Al6P5As in C222, +2.4% strain applied along the [010] axis by DFT-PBEsol (remark: without LO-TO splitting) => top zone-centre optical mode 444 cm^-1
BN (boron nitride) in F-43m by CHGNet 0.3.0+D3(BJ) (machine-learned potential) (remark: without LO-TO splitting) => top zone-centre optical mode 783 cm^-1 [experiment: highest zone-centre phonon = 1056 cm⁻¹ (zinc blende (cubic), Raman scattering)]
AgSnGaF6 in P3 by r2SCAN+rVV10 (remark: without LO-TO splitting) => top zone-centre optical mode 533 cm^-1
RbCsAg3AuAs2 in Cm, on the lattice of RbCsAg3AuP2 by DFT (r2SCAN) (remark: without LO-TO splitting) => top zone-centre optical mode 359 cm^-1
ordered Mg0.5Hg0.5O in R-3m by optB88-vdW (remark: without LO-TO splitting) => top zone-centre optical mode 626 cm^-1
SrCaO4 in P2/c by HSEsol (remark: without LO-TO splitting) => top zone-centre optical mode 978 cm^-1
BaO4Br2 in Ccce by BLYP+D3(BJ) (remark: without LO-TO splitting) => top zone-centre optical mode 690 cm^-1
ZrSnS3Te in P3m1 by rVV10 (remark: without LO-TO splitting) => top zone-centre optical mode 304 cm^-1
LaInSe2 in R3m, keeping the YInSe2 lattice by DFT-PBEsol (remark: without LO-TO splitting) => top zone-centre optical mode 170 cm^-1
Cu2In in C2/c, under biaxial strain of +1.2% in the (010) plane by DFT-PBEsol (remark: without LO-TO splitting) => top zone-centre optical mode 204 cm^-1
Ca3PIBr2 in P4/mmm by SevenNet-0 (machine-learned potential) (remark: without LO-TO splitting) => top zone-centre optical mode 216 cm^-1
NbMo2C2 in R-3m by PET-OMAD-S (machine-learned potential) (remark: without LO-TO splitting) => top zone-centre optical mode 638 cm^-1